ZrPd (space group Cmcm, No. 63)
functional: r2SCAN+rVV10
ΔHf: -0.67 eV atom⁻¹
expt.: ZrPd (Cm): formation enthalpy = -122.6 kJ/mol (high-temperature mixing calorimetry at 1400 K)

wulfenite (lead molybdate)
functional: r2SCAN+D4
lattice parameter along the a axis: 5.463 angstrom
unit-cell parameter c: 12.058 angstrom
expt.: a = 5.435, c = 12.11 Å (wulfenite)

antifluorite sodium selenide (space group Fm-3m, No. 225)
functional: PBEsol
lattice parameter along the a axis: 6.779 angstrom
expt.: a = 6.809 Å (antifluorite)

scandium fluoride (space group Pm-3m, No. 221)
functional: SCAN
volume: 16.2 Å³/atom
expt.: volume = 16.15 Å³/atom (300 K, diffraction)

RbBiGeS4 (space group P2_1/c, No. 14)
functional: AM05
lattice parameter along the a axis: 6.616 angstrom
lattice constant b: 6.835 angstrom
unit-cell parameter c: 18.143 angstrom
∠(a, c): 107.43 degrees

La3Ni (space group Pnma, No. 62)
functional: HSE06+D3
ΔHf: -0.18 eV atom⁻¹
expt.: formation enthalpy = -52.1 kJ/mol

perovskite rubidium cobalt fluoride
functional: r2SCAN+rVV10
remark: the highest of several; with PBEsol+U's ε∞
νLO(Γ): 482 cm⁻¹

cubic Laves phase ScIr2
functional: BLYP
volume: 17.6 Å³/atom
expt.: volume = 16.53 Å³/atom (diffraction)

pyrite-type NiSe2 (space group Pa-3)
functional: optB86b-vdW
spin magnetic moment μS on the nickel atom: 0.00 μ_B

thiospinel CuRh2S4
functional: revTPSS
volume: 16.8 Å³/atom
expt.: volume = 16.76 Å³/atom (diffraction)

Dy4GaSbS9 (space group Aea2, No. 41)
functional: vdW-DF2
lattice parameter along the a axis: 13.876 angstrom
lattice constant b: 14.284 angstrom
unit-cell parameter c: 14.514 angstrom
expt.: a = 13.476, b = 13.81, c = 14.011 Å (293 K, diffraction, on the paper's own axes)

strontium magnesium fluoride (space group P2_1, No. 4)
functional: optB88-vdW
ΔHf: -3.98 eV atom⁻¹

ZnSc2S4 (space group Fd-3m, No. 227)
functional: HSE06
lattice parameter along the a axis: 10.510 angstrom
expt.: a = 10.483 Å (spinel)

BiCuOSe (space group P4/nmm)
functional: optB88-vdW
vL: 3.74 km/s
transverse sound velocity vt: 1.89 km/s
Debye temp.: 240 K
expt.: longitudinal speed of sound = 3.29 km/s (polycrystal, 295 K, ultrasonic pulse-echo), transverse speed of sound = 1900 m/s (298 K), Debye temperature = 243 K (298 K, from elastic constants)

NiO (space group Fm-3m), on the r2SCAN+D3 structure
functional: HSE06
remark: on the structure from r²SCAN+D3
electronic dielectric constant: 5.12
expt.: electronic permittivity = 5.7 (298 K)

Cs2Hg3I8 (space group Cm, No. 8)
functional: r2SCAN-L
volume: 47.9 Å³/atom
expt.: volume = 45.23 Å³/atom (294 K, diffraction)